{"formula": "HfTaNbC3", "sg": "P3m1", "xc": "r²SCAN", "unit cell dimension a [Å]": 3.202, "length of lattice vector c [Å]": 7.821}
{"formula": "Zr3AlN", "sg": "#63", "xc": "PBE", "unit cell dimension a [Å]": 3.369, "lattice parameter b [Å]": 11.57, "length of lattice vector c [Å]": 9.015, "experiment": "a = 3.369, b = 11.498, c = 8.982 Å (single crystal, single-crystal X-ray diffraction, on the paper's own axes)"}
{"formula": "HfZrC", "sg": "#31", "case": "Hf-site W (W_{Hf}), 1 out of 8", "xc": "r²SCAN", "unit cell dimension a [Å]": 3.355, "lattice parameter b [Å]": 5.431, "length of lattice vector c [Å]": 5.416, "average distance from the dopant site to its 3 nearest neighbors [Å]": 2.151, "change in average atomic volume [%]": -1.940}
{"formula": "Mg2GeSiN4", "sg": "#7", "case": "Si-site Bi (Bi_{Si}), 1 out of 4", "xc": "PBE", "unit cell dimension a [Å]": 5.212, "lattice parameter b [Å]": 6.629, "length of lattice vector c [Å]": 5.583, "average distance from the dopant site to its 4 nearest neighbors [Å]": 2.215, "change in average atomic volume [%]": 5.480}
{"formula": "ScInSi2O7", "sg": "C2", "case": "Cd substituting for In, 1 in 4", "xc": "r²SCAN", "unit cell dimension a [Å]": 6.600, "lattice parameter b [Å]": 8.606, "length of lattice vector c [Å]": 4.711, "average distance from the dopant site to its 6 nearest neighbors [Å]": 2.317, "change in average atomic volume [%]": 0.797}
{"formula": "Li2NbOsO6", "sg": "#146", "case": "Li-site Pd (Pd_{Li}) (site 1 of 2), 1 out of 8", "xc": "LDA", "unit cell dimension a [Å]": 5.085, "length of lattice vector c [Å]": 13.55, "average distance from the dopant site to its 3 nearest neighbors [Å]": 2.104, "change in average atomic volume [%]": 1.438}
{"formula": "rutile SnO2", "xc": "r²SCAN", "unit cell dimension a [Å]": 4.760, "length of lattice vector c [Å]": 3.201, "experiment": "a = 4.737, c = 3.186 Å (rutile, low temperature)"}
{"formula": "ordered Cd0.5Zn0.5S", "sg": "#156", "xc": "PBEsol", "unit cell dimension a [Å]": 3.938, "length of lattice vector c [Å]": 6.529}